Calculations on a substitutional iron impurity at the molybdenum site in 2H-molybdenum disulfide (1 in 8) with PBE+D3(BJ) yield a maximum local spin moment of 1.754 Bohr magnetons.
Calculations on SnBaS$_{2}$ (space group P2$_{1}$/c) with PET-OMAD-S+D3(BJ) (machine-learned potential) yield a volume of 26.1 Å^3/atom. Experimentally, SnBaS2 (P21/c) has a volume of 28.57 Å³/atom (diffraction).
With r2SCAN+rVV10, we obtain for TaMoSe2Te2 (space group P3m1) a cell length a of 3.501 Å and a unit-cell parameter c of 13.63 Å.
Calculations on the (111) face of Co (cobalt) (space group Fm-3m) (22.0 Å film) with DFT (PBEsol) yield an electronic density of states near the Fermi level (within about 0.2 eV) of 1.083 states/eV per atom, a degree of spin polarisation around E$_{F}$ of -71.75 % and a maximum local spin moment of 1.703 Bohr magnetons.
With DFT (LDA), we obtain for the (100) AlSc$_{5}$N$_{6}$ surface (space group C2/m) (6.7 Å film) an IP of 3.70 eV.
Calculations on the (010) CoFe$_{5}$ surface (space group Cmmm) (17.9 Å film) with BLYP (remark: doubtful: it includes the strain energy of another functional's geometry) yield a specific surface energy of 2.00 J/m2.
With DFT (PBE), we obtain for AlGa$_{2}$P$_{3}$ (space group P3m1) a volume of 20.9 Å^3/atom.
With HSEsol, we obtain for a sheet of CdCl2 a theoretical maximum gap around the Fermi energy of 5.395 eV and a theoretical occupied-unoccupied gap of 5.395 eV.